ZnAl3GeN5 in Cm
functional: BEEF-vdW
crystallographic density Dx: 4.31 g/cm3
energy above the convex hull of competing phases: 22 meV per atom

K2Na2GaVN4 in P21/c
functional: r²SCAN
E_f: -0.53 eV atom⁻¹

Be2PoTe in Pmc21
functional: r2SCAN+rVV10
E_f: -0.28 eV atom⁻¹

Ti3Cu2CdGa6 in P4/mmm
functional: r2SCAN+rVV10
calculated energy band gap: 0.00 eV

CsCdBi in P4/nmm
functional: r2SCAN+rVV10
magnetic moment: 0.00 μ_B/atom

SnGe4O9 in C2
functional: r²SCAN
V/N: 12.8 Å3/atom

TiFe2Co2Ni in P4/nmm
functional: r²SCAN
crystallographic density Dx: 7.68 g/cm3
energy above the convex hull of competing phases: 96 meV per atom
atomisation energy per atom: 4.89 eV atom⁻¹
DOS at the Fermi level: 0.62 per eV per atom

HfZnGa5P7 in C222
functional: r²SCAN
E_f: -0.51 eV atom⁻¹

SrN2 in I4/mmm
functional: r2SCAN+rVV10
⟨γ⟩_Wulff: 0.64 J/m^2
area fraction of the dominant facet family in the Wulff shape: 72 %
flatness of the crystal's equilibrium form: 1
elongation of the crystal's equilibrium form: 1.28
5 nm particle formation energy: -0.640 eV atom⁻¹

Cs2CrO4 (dicesium chromate) in Pnma
functional: r2SCAN+U
V/N: 21.3 Å3/atom
expt.: volume 20.71 Å³/atom (diffraction)

KLaTe2(0001) surface in R-3m
functional: r²SCAN
surface formation energy: 0.37 J/m^2

RaPb2TeSe2 in P-3m1
functional: r²SCAN
compression modulus: 42 GPa

NaGaSe2 in I4/mcm
functional: r²SCAN
V/N: 23.2 Å3/atom

Dy3Sc2Ga3O12 garnet
functional: r²SCAN
E_f: -3.28 eV atom⁻¹

Re23OsAl24Si24 in Amm2
functional: r²SCAN
V/N: 13.5 Å3/atom

α-lanthanum disulphide(11-2) surface in P21/c
functional: r2SCAN+rVV10
surface formation energy: 0.79 J/m^2